DFT results

Compound, Symmetry, Case, experimental value, Functional, Remark, V/N [Å3/atom]
monoclinic NiSi, C2/m, -, NiSi (Pnma): volume 12.09 Å³/atom (diffraction), HISS, -, 11.6
tetragonal TiNb₂Si₂, P4/mbm, ε_biax = -2.25% in the (001) plane, -, r²SCAN, -, 15.1
beta-InSe, P63/mmc, -1% biaxial strain in the (0001) plane, -, SevenNet-l3i5+D3(BJ) (machine-learned potential), -, 29.5
NaLaTi2O6, R3, -, -, GGA-PBEsol, -, 11.4
rhombohedral Hf₂AlN, R3m, -, -, r²SCAN, -, 15.6
tetragonal SrCrS₂, P4/nmm, -, -, LDA, -, 20.4
monoclinic Fe₃Cu₅, P2/m, pressure: 16 GPa, -, GGA-PBEsol, doubtful, 10.5
tetragonal Fe₅Co₄Pt, P4/mmm, under uniaxial strain of +3.6% in the [001] direction, -, EAM (force field), doubtful: it relaxed to a cell whose proportions differ from the given one's by over 8%, 11.5
monoclinic Cu₃AgCd₂Si₂S₄Te₄, C2, -, -, GGA-PBEsol, -, 23.5
monoclinic Ga₅AlSb₄As₂, Cm, -, -, GGA-PBEsol, -, 26.6
orthorhombic Hf₃TiFe₂, Amm2, -, -, PET-OMat-S (machine-learned potential), -, 16.8
cubic CH₄, I4̄3m, pressure: 0.5 GPa, -, PET-MAD-S 1.6+D3(BJ) (machine-learned potential), -, 8.5
tetragonal ScPt₅Sb, P4/mmm, under uniaxial strain of +1.2% in the [100] direction, -, r²SCAN, -, 17.4
cubic MnAu₂Sn, Fm3̄m, under uniaxial strain of -0.75% in the [111] direction, -, MACE-MPA-0 (machine-learned potential), -, 18.9
monoclinic Ag₂SiS₃, P2₁/c, ε_biax = +1% in the (001) plane, -, GGA-PBEsol, -, 20.6
tetragonal PdCdIn₄, P4/mmm, -, -, GGA-PBEsol, -, 23.8
monoclinic CuAgBiF₈, Cm, -, -, r²SCAN, -, 14.6
MnFe6Ge6, P6/mmm, -2% uniaxial strain along [11-20], -, GGA-PBEsol, -, 12.7
WSSe, P3m1, +0.75% biaxial strain in the (0001) plane, -, r2SCAN+D3(BJ), -, 19.4
orthorhombic CSe₂, Cmce, -, -, optB88-vdW, -, 28.7
Pt2FeNi, Imm2, -, -, EAM (force field), doubtful: it relaxed to a cell whose proportions differ from the given one's by over 8%, 12.2
trigonal NbMo₂Se₂Te₄, P3m1, -, -, r2SCAN+rVV10, -, 25.2
Sc2NbVO8, Amm2, -, -, GGA-PBEsol, -, 13.4
trigonal BaNbSb₂O₈, P3̄m1, -, -, GGA-PBEsol, -, 17.9
monoclinic Ba₆SSe₃Te₂, C2/m, -, -, PET-OMat-S+D3(BJ) (machine-learned potential), -, 37.7
trigonal Ni₂PtCu₄Al₃, P3m1, pressure: 16 GPa, -, r²SCAN, -, 12.6
tetragonal NpBr₄, I4₁/amd, ε_biax = +2.25% in the (100) plane, -, CHGNet 0.3.0 (machine-learned potential), -, 34.7
tetragonal Mg₂Hg₂ZnTe₅, I4̄m2, ε_biax = +1% in the (001) plane, -, r²SCAN, -, 33.6
orthorhombic LaScPtFeZn₄, Amm2, -, -, GGA-PBEsol, -, 17.6
Li2BeSnSe4, I-4, at 1.5 GPa, -, rev-vdW-DF2, -, 22.3
triclinic C₂H₅NO₂, P1, pressure: 4 GPa, "C2H5NO2 (P1) at ambient pressure: volume 7.68 Å³/atom (100 K, diffraction)", rVV10, -, 6.9
monoclinic Mo₂Re₂SSe₇, Cm, under uniaxial strain of +1.6% in the [001] direction, -, rev-vdW-DF2, -, 20.3